First-principles data

| Crystal | Space group | System | Functional | Remark | Atomic volume [Å^3/atom] | measured |
|---|---|---|---|---|---|---|
| InGaS3 | R32 | - | DFT-PBEsol | - | 19.9 | - |
| α-trigermanium tetranitride | - | - | DFT-PBEsol | - | 12.4 | - |
| thiospinel CuTi2S4 | Fd-3m | - | DFT (LDA) | - | 16.7 | volume = 17.89 Å³/atom (293 K, diffraction) |
| Ga2AlB3P6 | Amm2 | - | PBE+D3(BJ) | - | 19.8 | - |
| beta-gallium sesquioxide | - | - | PET-OMAD-S (machine-learned potential) | - | 10.6 | volume = 10.44 Å³/atom (273 K, diffraction) |
| wurtzite cadmium monosulfide | No. 186 | - | PET-OMat-S (machine-learned potential) | - | 26.2 | volume = 25.12 Å³/atom (diffraction) |
| Au2AgSn2 | No. 141 | - | DFT-PBEsol | - | 21.7 | - |
| A-type Y2O3 | P-3m1 | - | PET-MAD-S 1.6 (machine-learned potential) | - | 13.6 | Y2O3 (Ia-3): volume = 14.87 Å³/atom (diffraction) |
| Tm3Mn4Cd4 | No. 71 | - | DFT-PBE | - | 21.4 | - |
| ordered InP0.8As0.2 | No. 82 | under 4 GPa pressure | PBE+D3 | - | 25.3 | - |
| α-cadmium indium selenide | - | - | DFT-PBEsol | - | 28.3 | - |
| silicon(IV) oxide (SiO2) | No. 20 | - | rigid-ion Morse (force field) | - | 15.2 | volume = 15.08 Å³/atom (diffraction) |
| TiMoVN3 | No. 44 | - | DFT (r2SCAN) | - | 9.5 | - |
| ordered W0.5Mo0.5 | No. 166 | - | DFT-PBE | - | 16.4 | - |
| cubic lead(II) titanate | - | under 16 GPa pressure | PET-OMat-S (machine-learned potential) | - | 11.6 | PbTiO3 (P4mm) at ambient pressure: volume = 12.68 Å³/atom (298 K, diffraction) |
| tin(II) oxide (SnO) | No. 31 | - | PBE+D3(BJ)+SOC | doubtful: it relaxed to a cell whose proportions differ from the given one's by over 8% | 17.6 | SnO (P4/nmm): volume = 17.46 Å³/atom (diffraction) |